DFT results

- cubic intermetallic MgPt₆Pd [Fm-3m, #225]: PET-OMAD-S (machine-learned potential) (remark: without LO-TO splitting) maximum zone-center phonon frequency (no LO-TO splitting) 282 cm^-1
- hexagonal AlB₂N₃ [P6₃mc, #186], (0001) biaxial strain, ε = -1%: GGA-PBEsol (remark: without LO-TO splitting) maximum zone-center phonon frequency (no LO-TO splitting) 1244 cm^-1
- tetragonal ordered Mg₀.₂₅Zn₀.₇₅O [P-4m2, #115]: GGA-PBEsol (remark: without LO-TO splitting) maximum zone-center phonon frequency (no LO-TO splitting) 593 cm^-1
- C15 NbCo2 [Fd-3m]: HSE (remark: without LO-TO splitting) maximum zone-center phonon frequency (no LO-TO splitting) 386 cm^-1
- In4Te3 [R-3m], on the lattice of Bi4Te3: r²SCAN (remark: without LO-TO splitting) maximum zone-center phonon frequency (no LO-TO splitting) 116 cm^-1
- gallium arsenide: GFN1-xTB (tight binding) (remark: without LO-TO splitting) maximum zone-center phonon frequency (no LO-TO splitting) 213 cm^-1; vs measured: highest zone-centre phonon 269.1 cm⁻¹ (polycrystal, 295 K, micro-Raman)
- NaSnI3 [Cmc21]: rVV10 (remark: without LO-TO splitting) maximum zone-center phonon frequency (no LO-TO splitting) 158 cm^-1
- monoclinic CsAgF₅ (cesium silver fluoride) [C2/m, #12]: GGA-PBEsol (remark: without LO-TO splitting) maximum zone-center phonon frequency (no LO-TO splitting) 597 cm^-1
- orthorhombic tantalum pentoxide [Cmmm, #65], (010) biaxial strain, ε = +2.4%: r²SCAN (remark: without LO-TO splitting) maximum zone-center phonon frequency (no LO-TO splitting) 853 cm^-1
- WFe3Si2 [P4/mmm], +0.75% uniaxial strain along [100]: HSE12 (remark: without LO-TO splitting) maximum zone-center phonon frequency (no LO-TO splitting) 471 cm^-1
- tetragonal intermetallic MgScSn₂ [P4/mmm, #123]: HSE (remark: without LO-TO splitting) maximum zone-center phonon frequency (no LO-TO splitting) 221 cm^-1
- monoclinic K₂CaCd₂Te₄ (potassium calcium cadmium telluride) [C2/m, #12]: MACE-MPA-0 (machine-learned potential) (remark: without LO-TO splitting) maximum zone-center phonon frequency (no LO-TO splitting) 171 cm^-1
- monoclinic Lu₄S₂TeSeH₄ [C2/m, #12]: GGA-PBEsol (remark: without LO-TO splitting) maximum zone-center phonon frequency (no LO-TO splitting) 1248 cm^-1
- tetragonal ordered Sn₀.₂₅Si₀.₇₅ [P-4m2, #115], at 0.5 gigapascals: PBEsol+SOC (remark: without LO-TO splitting) maximum zone-center phonon frequency (no LO-TO splitting) 457 cm^-1
- trigonal Sn₆STe₅ [P-3m1, #164], (10-10) biaxial strain, ε = -4.5%: r²SCAN (remark: without LO-TO splitting) maximum zone-center phonon frequency (no LO-TO splitting) 198 cm^-1
- cubic ordered Ti₀.₅Zr₀.₅Mo₂ [F-43m, #216]: MACE-MPA-0 (machine-learned potential) (remark: without LO-TO splitting) maximum zone-center phonon frequency (no LO-TO splitting) 230 cm^-1
- orthorhombic LaBiAl₂O₆ (lanthanum bismuth aluminum oxide) [Imm2, #44], [100] axis strained uniaxially by +1.5%: GGA-PBEsol (remark: without LO-TO splitting) maximum zone-center phonon frequency (no LO-TO splitting) 722 cm^-1
- pyrite-type GeN2 [Pa-3]: GGA-PBEsol (remark: without LO-TO splitting) maximum zone-center phonon frequency (no LO-TO splitting) 994 cm^-1
- L12 Pt3Ag [Pm-3m], +1.6% biaxial strain in the (001) plane: SevenNet-l3i5 (machine-learned potential) (remark: without LO-TO splitting) maximum zone-center phonon frequency (no LO-TO splitting) 173 cm^-1
- rhombohedral In₂Te (indium telluride) [R-3m, #166], at 8 gigapascals: r²SCAN (remark: without LO-TO splitting) maximum zone-center phonon frequency (no LO-TO splitting) 161 cm^-1
- tetragonal intermetallic TiCoPtGa [I-4m2, #119], at 2 gigapascals: MACE-MPA-0 (machine-learned potential) (remark: without LO-TO splitting) maximum zone-center phonon frequency (no LO-TO splitting) 240 cm^-1
- hexagonal intermetallic TaNi₅ [P-62m, #189]: HSE (remark: without LO-TO splitting) maximum zone-center phonon frequency (no LO-TO splitting) 293 cm^-1
- cubic intermetallic Mn₃Rh [Pm-3m, #221], (001) biaxial strain, ε = +2.25%: MACE-MPA-0 (machine-learned potential) (remark: without LO-TO splitting) maximum zone-center phonon frequency (no LO-TO splitting) 181 cm^-1
- trigonal BaLaPd₂P₂ (barium lanthanum palladium phosphide) [P-3m1, #164], at 6 gigapascals: r²SCAN (remark: without LO-TO splitting) maximum zone-center phonon frequency (no LO-TO splitting) 307 cm^-1
- rhombohedral Mg₆ZnO₇ (magnesium zinc oxide) [R-3m, #166]: PET-OMat-S (machine-learned potential) (remark: without LO-TO splitting) maximum zone-center phonon frequency (no LO-TO splitting) 660 cm^-1
- tetragonal ordered CdS₀.₅Se₀.₅ [I4₁/amd, #141], (001) biaxial strain, ε = +1.5%: r²SCAN (remark: without LO-TO splitting) maximum zone-center phonon frequency (no LO-TO splitting) 252 cm^-1
- rhombohedral LaBr₂I [R-3m, #166]: HSE06+D3(BJ) (remark: without LO-TO splitting) maximum zone-center phonon frequency (no LO-TO splitting) 184 cm^-1
- tetragonal intermetallic Sc₄Co [I4/m, #87], (100) biaxial strain, ε = +1%: r²SCAN (remark: without LO-TO splitting) maximum zone-center phonon frequency (no LO-TO splitting) 234 cm^-1
- rhombohedral titanium(III) sulfide [R-3m, #166]: rVV10 (remark: doubtful: it relaxed to a cell whose proportions differ from the given one's by over 8%; without LO-TO splitting) maximum zone-center phonon frequency (no LO-TO splitting) 346 cm^-1
- trigonal ordered CaAuP₀.₅Sb₀.₅ [P3m1, #156], at 4 gigapascals: GGA-PBEsol (remark: without LO-TO splitting) maximum zone-center phonon frequency (no LO-TO splitting) 241 cm^-1
- tetragonal Fr₂RbH₃ (francium rubidium hydride) [I4/mmm, #139]: r2SCAN+D3(BJ)-ATM (remark: without LO-TO splitting) maximum zone-center phonon frequency (no LO-TO splitting) 648 cm^-1
- perovskite Ti₃AlC: GAM (remark: without LO-TO splitting) maximum zone-center phonon frequency (no LO-TO splitting) 660 cm^-1